hexagonal close-packed Tl by B3LYP → mean atomic volume 33.3 Å3/atom; vs expt.: volume 28.04 Å³/atom (5 K, diffraction)
zinc-blende InP (F4̄3m) by SCAN → mean atomic volume 25.6 Å3/atom; vs expt.: volume 25.41 Å³/atom (diffraction)
LiCrGe₂O₆ pyroxene by r2SCAN0 → mean atomic volume 10.7 Å3/atom; vs expt.: volume 10.79 Å³/atom (295 K, diffraction)
DyNiSb (F4̄3m) by r²SCAN → mean atomic volume 20.9 Å3/atom; vs expt.: volume 20.92 Å³/atom (diffraction)
Ti₃SiC₂ (P6₃/mmc) by GGA-PBEsol → mean atomic volume 11.7 Å3/atom; vs expt.: volume 11.89 Å³/atom (diffraction)
YbB6 (Pm-3m) by r2SCAN+D3 → mean atomic volume 9.8 Å3/atom
tetragonal CsPb₂Br₅ (I4/mcm) by revPBE+D3 → mean atomic volume 34.3 Å3/atom
K2NiF4-type Sr₂RuO₄ by vdW-DF3-opt2 → mean atomic volume 13.6 Å3/atom; vs expt.: volume 13.63 Å³/atom (295 K, diffraction)